DFT results

HfNi4Cd (F-43m) by SevenNet-l3i5 (machine-learned potential) → volume 13 Å³/atom
La4CuO7 (C2/m), +1.6% uniaxial strain along [100], other dimensions held by r²SCAN → density of states within about 0.4 eV of the Fermi level 0.064 states/eV per atom, energy relative to the unstrained cell 2.266 meV/atom, uniaxial stress, positive in tension 3.289 GPa
CoCr2SnO6 (R3) by SevenNet-0 (machine-learned potential) → lowest optical phonon at the zone centre (negative if imaginary) 124.4 cm⁻¹
Ta3TiMn8W4 (Pm-3m) by PET-OMat-S (machine-learned potential) → longitudinal speed of sound in a polycrystal 5.346 km/s, transverse speed of sound in a polycrystal 2.769 km/s, elastic Debye temperature 385.6 K
Sc5RhNi4 (P4/mmm) by SevenNet-l3i5 (machine-learned potential) → shear modulus (Hill average) 32.88 GPa, Young's modulus (Hill average) 89.96 GPa, elastic constant C11 163.0 GPa, elastic constant C12 89.92 GPa, elastic constant C13 89.44 GPa, elastic constant C33 159.6 GPa
Ge3Si4C3 (Cm), +0.5% biaxial strain in the (100) plane by PET-OMAD-S (machine-learned potential) → volume 14 Å³/atom
WS2 (P-6m2), +0.75% (0001) biaxial strain by HSE06+D3 (remark: doubtful) → mean electron mass 0.39 m_e
NaCaSbCl6 (P312) by r²SCAN → volume 28 Å³/atom
Cs2TaBr6 (Fm-3m) by r²SCAN → Poisson's ratio (Hill average) 0.268, longitudinal speed of sound in a polycrystal 2.068 km/s, transverse speed of sound in a polycrystal 1.165 km/s, elastic Debye temperature 117.5 K
La5ScSb6 (C2/m) by mBEEF → calculated band gap 0.0 eV
Hg2GeTe4 (I-42m) by HSE → energy of formation -0.2 eV/atom
Pd5Ni (C2/m) by r²SCAN → net moment 0.5 μB/atom
USbS (P4/nmm) by r²SCAN → density of states within about 0.2 eV of the Fermi level 0.582 states/eV per atom, spin polarisation near the Fermi level 74.71 %, largest spin moment on one atom 2.542 μB
Hf2PdAs4 (P-4m2), +2.25% [110]/[001] shear strain by HSE → density of states within about 0.2 eV of the Fermi level 0.255 states/eV per atom
NdCu2BiO2Se2 (P4mm) by MACE-MPA-0 (machine-learned potential) → energy of formation -1.4 eV/atom
UFeSe3 (Cmcm) by LDA (remark: doubtful) → volume 18 Å³/atom
Sc3CoAg2 (Cmmm) by r2SCAN+rVV10 → density of states within about 0.4 eV of the Fermi level 0.710 states/eV per atom
VPSe (Immm), +1.5% (001) biaxial strain by r²SCAN → volume 16 Å³/atom
Hf2In2C (R-3m), +1.5% (0001) biaxial strain by GGA-PBEsol → density of states within about 0.2 eV of the Fermi level 0.371 states/eV per atom, energy relative to the unstrained cell 6.618 meV/atom, mean in-plane stress, positive in tension 3.639 GPa
Pt2NiAgCo8 (P2/m) by GGA-PBEsol → density of states within about 0.4 eV of the Fermi level 1.086 states/eV per atom, spin polarisation near the Fermi level -64.09 %, largest spin moment on one atom 1.768 μB
K2MnF4 (I4/mmm) by GGA-PBEsol → net moment 0.7 μB/atom
In2GaP2As (Immm), under 15 GPa pressure by HSE → calculated band gap 0.0 eV
CaNi2Sb2 (I4/mmm) by r2SCAN+SOC → density of states within about 0.2 eV of the Fermi level 0.452 states/eV per atom
Cs2Ca2PAs (P4mm), on the lattice of Cs2Sr2PAs by GGA-PBEsol → bulk modulus 13 GPa
monoclinic Cu2SiS3, +5.4% [100]/[010] shear strain by PBEsol+U → calculated smallest direct gap 1.718 eV; vs expt.: unstrained Cu2SiS3 (Cc): band gap 2.56 eV (powder)
Nb2Mo2CN3 (P3m1), under uniaxial strain of +2.4% in the [0001] direction by GGA-PBEsol → density of states within about 0.2 eV of the Fermi level 0.358 states/eV per atom, energy relative to the unstrained cell 10.89 meV/atom, uniaxial stress, positive in tension 14.38 GPa
Ru6Co6CuNi3 (Fmm2) by SevenNet-l3i5 (machine-learned potential) → energy of formation 0.1 eV/atom
Sn3Ge5Se8 (Cm), Cm chemical order, 75% hetero-pairs by r²SCAN (remark: doubtful: it includes the strain energy of another functional's geometry) → energy of formation -0.3 eV/atom
La2NiGaO6 (C2/m), ferromagnetic (110) planes stacked antiferromagnetically by HSE → calculated band gap 2.1 eV
C4H8I4Sn (P-421c), +1% (110) biaxial strain by LDA → calculated smallest direct gap 2.993 eV
CdSb2S4 (R-3m) by PET-MAD-S 1.6+D3(BJ) (machine-learned potential) → lowest optical phonon at the zone centre (negative if imaginary) 39.61 cm⁻¹
Au2AgZn (P4/mmm) by RPA@r2SCAN → energy of formation -0.2 eV/atom